Within r2SCAN+rVV10, BaTe2O4F2·H2O (C2/c) is found to have a mean atomic volume of 14.5 A^3/atom. Within r2SCAN+rVV10, trigonal ordered SnAs0.25P0.75 (P-3) is found to have a mean atomic volume of 26.0 A^3/atom. Within DFT-r2SCAN, Ti5Al2C3 (R-3m) is found to have a mean atomic volume of 13.2 A^3/atom. Within DFT-r2SCAN, trigonal La2AgSn3 (P3m1) is found to have a mean atomic volume of 28.8 A^3/atom. (OF2)(CF4) (Cmc21) was studied in HSE06+D3, where its mean atomic volume equals 16.2 A^3/atom. Within HSE06+D3, rhombohedral Cu2MnTe2 (R-3m) is found to have a mean atomic volume of 20.5 A^3/atom. Within DFT-r2SCAN, rhombohedral DyCoZn2 (R-3m) is found to have a mean atomic volume of 17.0 A^3/atom. Within r2SCAN+U, ZrWO5 (Pmmn) is found to have a mean atomic volume of 13.5 A^3/atom. Within DFT-r2SCAN, ScMg3B8 (P6/mmm) is found to have a mean atomic volume of 9.7 A^3/atom. Within r2SCAN+rVV10, trigonal PS2 (P-3m1) is found to have a mean atomic volume of 18.1 A^3/atom. orthorhombic Cu2Pt4SiB2S10 (P222_1) was studied in DFT-r2SCAN, where its mean atomic volume equals 17.0 A^3/atom. Within DFT-r2SCAN, rhombohedral CoTaN2 (R-3m) is found to have a mean atomic volume of 10.0 A^3/atom. Within DFT-r2SCAN, Nd6WO12 (R-3) is found to have a mean atomic volume of 15.2 A^3/atom. Within DFT-r2SCAN, orthorhombic LiMgTi4N6 (Pmmm) is found to have a mean atomic volume of 9.4 A^3/atom. Within DFT-r2SCAN, tetragonal PdIBr (P4_2/n) is found to have a mean atomic volume of 37.0 A^3/atom. Within DFT-r2SCAN, cubic Y4AuAl12 (Im-3m) is found to have a mean atomic volume of 19.1 A^3/atom. Within DFT-r2SCAN, rhombohedral NaMgScSe3 (R3m) is found to have a mean atomic volume of 24.0 A^3/atom. Within DFT-r2SCAN, Na4RhH4 (I4/m) is found to have a mean atomic volume of 13.5 A^3/atom. Experiment gives NbO2 (I41/a) a volume of 11.72 Å³/atom (diffraction). alpha-NbO2 (I41/a) was studied in r2SCAN+rVV10, where its mean atomic volume equals 11.7 A^3/atom. orthorhombic K2CuInSb2 (Ibam) was studied in r2SCAN+rVV10, where its mean atomic volume equals 29.3 A^3/atom. Within DFT-r2SCAN, hexagonal Mg3AlO2 (P6_3/mmc) is found to have a mean atomic volume of 12.4 A^3/atom. Within r2SCAN+D4, trigonal Sb5Te4 (P-3m1) is found to have a mean atomic volume of 31.3 A^3/atom. monoclinic Bi3S4Cl (C2/m) was studied in DFT-r2SCAN, where its mean atomic volume equals 30.5 A^3/atom. Within DFT-PBEsol, tetragonal Mo2TcGe (P4_2/mmc) is found to have a mean atomic volume of 14.5 A^3/atom. Within DFT-HSE06, Zn2Ge2As3P (C2) is found to have a mean atomic volume of 22.1 A^3/atom. Within DFT-r2SCAN, cubic MgAg7 (Fm-3m) is found to have a mean atomic volume of 17.4 A^3/atom. tetragonal KAlTe2 (I4/mcm) was studied in r2SCAN+rVV10, where its mean atomic volume equals 31.7 A^3/atom. Within DFT-r2SCAN, Li4ZrGa6Al9 (R-3m) is found to have a mean atomic volume of 16.2 A^3/atom. orthorhombic Pt3Zn2Ga (Pmmm) was studied in optB86b-vdW, where its mean atomic volume equals 14.5 A^3/atom. Cd4BeTe5 (I-4m2) was studied in r2SCAN+rVV10, where its mean atomic volume equals 32.0 A^3/atom. tetragonal TiSiS (P4/nmm) was studied in DFT-r2SCAN, where its mean atomic volume equals 14.9 A^3/atom. Within DFT-r2SCAN, rhombohedral Ga2GeAs2 (R3m) is found to have a mean atomic volume of 22.8 A^3/atom.